Calculated properties

Formula & Space group & Case & experiment & Functional & Remark & Result \\
\hline
NbTaO5 & Pmc21, No. 26 & -1.5% equibiaxial strain in (001) & - & PBE & - & calculated band gap 2.80 eV \\
Au & Fm-3m, No. 225 & - & bulk modulus 171 GPa (isothermal) & rev-vdW-DF2 & - & bulk modulus B0 159 GPa \\
SnGe & F-43m & -1.5% biaxial strain in the (001) plane & - & PET-OMAD-S (machine-learned potential) & - & volume per atom 28.1 Å³/atom \\
In2GaAlN4 & Cm & - & - & PBE & - & calculated minimum direct band gap 0.748 eV \\
TiZrSrBaO6 & P42/m, No. 84 & - & - & rigid-ion Morse (force field) & doubtful & volume per atom 13.4 Å³/atom \\
La2MnAlO6 & P4/mmm & at 8 GPa & - & HSE06 & - & calculated band gap 0.00 eV \\
trigonal Te & P3121, No. 152 & at 3 gigapascals & Te (P3221) at ambient pressure: highest zone-centre phonon 141 cm⁻¹ (Raman at room temperature) & PBE+D3(BJ) & without LO-TO splitting & highest Γ-point phonon frequency 129 cm⁻¹ \\
SnSi2O6 & C2 & - & - & PBE & - & volume per atom 14.9 Å³/atom \\
Ta2AgLiO6 & R32, No. 155 & +1.5% equibiaxial strain in (0001) & - & PBEsol & doubtful & hole eff. mass (directional harmonic avg.) 1.972 mₑ \\
LaTe3 & Cmcm, No. 63 & - & - & PBE+D3(BJ) & - & electronic DOS in a window of about ±0.2 eV centered on the Fermi energy 0.247 states/eV per atom \\
SnGeO2 & P4/nmm, No. 129 & +1.6% biaxial strain in (001), no Poisson relaxation & - & LDA & doubtful & hole eff. mass (directional harmonic avg.) 0.695 mₑ \\
TiSrBaO4 & I4mm, No. 107 & - & - & LDA+U & - & volume per atom 14.0 Å³/atom \\
AlMo4Se8 & F-43m, No. 216 & Imm2 starting structure & - & PBEsol & doubtful: it includes the strain energy of another functional's geometry & total-energy difference E − E_F-43m -0.01 meV/atom \\
CdZnTe2 & P3m1 & +1.5% biaxial strain in the (0001) plane & - & PET-OMAD-S (machine-learned potential) & - & volume per atom 31.7 Å³/atom \\
Pt3Fe & P4/mmm, No. 123 & at 4.5 gigapascals & Pt3Fe (Cu3Au type, Pm-3m) at ambient pressure: ordered moment 3.3 μB (for Fe, 0 K, saturation moment) & RPBE & - & electronic DOS in a window of about ±0.4 eV centered on the Fermi energy 0.862 states/eV per atom; largest single-site spin moment (m_max) 3.340 Bohr magnetons \\
Ga2SeS & P-6m2, No. 187 & -1.2% equibiaxial strain in (0001) & - & GLLB-SC & - & electron band mass 0.60 mₑ \\
SnSi11 & C222, No. 21 & +0.8% equibiaxial strain in (001) & - & r2SCAN & - & longest Sn bond length in the first coordination shell 2.824 Å; out-of-plane strain ε⊥ for the (001) orientation -0.563 % \\
zinc-blende GaN & F-43m, No. 216 & - & GaN (hexagonal, P63mc): bulk modulus 210 GPa (Voigt average of measured single-crystal stiffnesses) & PET-MAD-S 1.6 (machine-learned potential) & - & bulk modulus B0 189 GPa \\
Si2GeN4 & P21/m, No. 11 & under uniaxial strain of +1% in the [010] direction & - & HSE06@PBE & - & calculated minimum direct band gap 5.335 eV \\
NiPtCoFe & Pmmm, No. 47 & applied [010]–[100] shear of +3% & - & PBEsol & - & electronic DOS in a window of about ±0.2 eV centered on the Fermi energy 0.719 states/eV per atom; average electron speed at the Fermi level 3.532 10⁵ m/s; DOS spin polarization near EF -44.52 %; largest single-site spin moment (m_max) 2.835 Bohr magnetons; strain energy per atom 6.251 meV/atom; stress in shear 5.484 GPa \\
Hg2BiCl & R3m & - & - & revPBE+D3(BJ) & - & volume per atom 32.9 Å³/atom \\
ScLaO3 & C2/m, No. 12 & -1% equibiaxial strain in (100) & unstrained ScLaO3 (perovskite, Pnma): density 5.786 g/cm³ (from unit-cell volume) & r2SCAN & - & unit-cell edge length a 13.70 Å; unit cell dimension b 3.853 Å; c 6.127 Å; density 4.773 g cm⁻³; average nearest-neighbor distance ⟨dNN⟩ 2.104 Å; min. Sc–1NN distance 1.990 Å \\
Al5GaInAs7 & Cm, No. 8 & under uniaxial strain of -2% in the [010] direction & - & PBE & - & unit-cell edge length a 18.01 Å; unit cell dimension b 4.017 Å; c 10.07 Å; density 4.157 g cm⁻³; average nearest-neighbor distance ⟨dNN⟩ 2.484 Å; min. Al–1NN distance 2.464 Å \\
Sn2S3Se & Cm, No. 8 & - & - & PBE+D3(BJ) & doubtful & mean electronic dielectric constant ε∞ 9.112; long-wavelength refractive index n∞ averaged over polarisation directions 3.019 \\
ScNaRbCsF6 & P42/mmc, No. 131 & - & - & rev-vdW-DF2 & doubtful & hole eff. mass (directional harmonic avg.) 7.204 mₑ; Γ-point frequency of the computational cell's topmost phonon branch 498.2 cm⁻¹ \\
Zr3Hf3N4O6 & Cm, No. 8 & under uniaxial strain of +3% in the [010] direction & - & r2SCAN & - & volume per atom 14.2 Å³/atom \\
Mo & P63/mmc, No. 194 & - & - & AM05 & - & electronic DOS in a window of about ±0.2 eV centered on the Fermi energy 1.275 states/eV per atom; average electron speed at the Fermi level 5.265 10⁵ m/s; structural energy difference ΔE relative to the bcc phase 456.6 meV/atom \\
PbHfBa2O6 & P4/mmm, No. 123 & - & - & r2SCAN & - & electron band mass 0.22 mₑ \\
cubic NbN & - & - & volume 10.47 Å³/atom (diffraction) & r2SCAN & - & volume per atom 10.7 Å³/atom \\
Ti2PbSrO6 & I-42m, No. 121 & +4.5% biaxial strain in (001), no Poisson relaxation & - & PBEsol & - & average nearest-neighbor distance ⟨dNN⟩ 2.161 Å; min. O–1NN distance 1.960 Å; longest O bond length in the first coordination shell 2.039 Å \\
AgBr & F-43m & - & AgBr (Fm-3m): bulk modulus 40.7 GPa (298 K, adiabatic) & r2SCAN & - & bulk modulus B0 32 GPa \\
Au4InP & F-43m & - & - & rSCAN & - & calculated band gap 0.00 eV \\